First-principles data

Cd5SSe3Te in R3m, -1.2% axial strain in the [11-20] direction by Stillinger-Weber (force field) => energy relative to the unstrained cell 0.949 meV/atom, uniaxial stress, positive in tension -0.896 GPa
Mg2YPd2 in I4/mmm by DFT-PBEsol => density of states within about 0.2 eV of the Fermi level 0.497 states/eV per atom
MoFe3Si2 in P4/mmm, +1.6% axial strain in the [001] direction by vdW-DF-C09 => volume 11 Å³ per atom
SrCa3Ge2O8 in Pm by r2SCAN0 => calculated band gap 5.7 eV
PH2F3 in Cmcm, 1 GPa by PBEsol+D3 => calculated band gap 5.7 eV
Pb3CdSnS5 in R3m by PET-OMat-S (machine-learned potential) => bulk modulus 56 GPa
In2GaAl3P6 in P3m1 by PET-OMat-S (machine-learned potential) => volume 23 Å³ per atom
Hf2V3Co in R-3m, -1% axial strain in the [11-20] direction by hybrid DFT (HSE06) (remark: without LO-TO splitting) => highest zone-center phonon 333 cm⁻¹
Ba2Ag2SeTeF2 in P4mm by hybrid DFT (HSE06) => volume 24 Å³ per atom
Th4N4BrCl3 in I4mm by PET-MAD-S 1.6 (machine-learned potential) => volume 20 Å³ per atom
AlN in P42/mnm, -3% uniaxial strain along [110] by DD-RSH-CAM => calculated band gap 6.1 eV; vs experimental value: unstrained AlN (2H, P63mc): band gap 6.2 eV (300 K)
Sc3As2 in R-3m by DFT (r2SCAN) => volume 23 Å³ per atom; vs experimental value: Sc3As2 (Pnma): volume 20.49 Å³/atom (diffraction)
Mn2CoPt9 in P-3m1 by PET-OMat-S (machine-learned potential) (remark: not the ground state) => bulk modulus 207 GPa
Ba2HfPdO6 in Fm-3m by DFT-PBEsol => shear modulus (Hill average) 102.0 GPa, Young's modulus (Hill average) 255.3 GPa, elastic constant C11 345.2 GPa, elastic constant C12 84.61 GPa, elastic constant C44 86.46 GPa
Mn5Al2 in C2/m, at 6 GPa by DFT (r2SCAN) (remark: without LO-TO splitting) => highest zone-center phonon 440 cm⁻¹
Cs2Al2As2S in C2/m, 2 GPa by WC => calculated band gap 1.5 eV
ordered Sn0.5Ge0.5P in I-42d by DFT (r2SCAN) => volume 23 Å³ per atom
Be3HgS3Se in P3m1 by DFT-PBEsol => bulk modulus 78 GPa
Na2PbCl6 in P-3m1 by PET-OMat-S (machine-learned potential) => formation energy -1.3 eV per atom
Ti4ZnCoN2 in Amm2 by HISS => density of states within about 0.4 eV of the Fermi level 0.370 states/eV per atom
BaAs3 in C2/m, (001) plane strained biaxially by +1.6%, remaining dimensions unchanged by PET-OMAD-S (machine-learned potential) => lowest optical phonon at the zone centre (negative if imaginary) 42.28 cm⁻¹
chalcopyrite AgGaS2 in I-42d, +1.5% uniaxial strain along [001] by r2SCAN+D3(BJ) => lowest optical phonon at the zone centre (negative if imaginary) 32.56 cm⁻¹, mean electronic relative permittivity 6.269, long-wavelength refractive index (mean over directions) 2.504; vs experimental value: unstrained AgGaS2 (chalcopyrite, I-42d): electronic permittivity 5.7, refractive index 2.32
Au3In in Pmmn, -3% uniaxial strain along [001] by DFT-PBEsol (remark: without LO-TO splitting) => highest zone-center phonon 156 cm⁻¹
NiPdSi4 in P4/mmm by MS0 (remark: doubtful) => density of states within about 0.4 eV of the Fermi level 0.291 states/eV per atom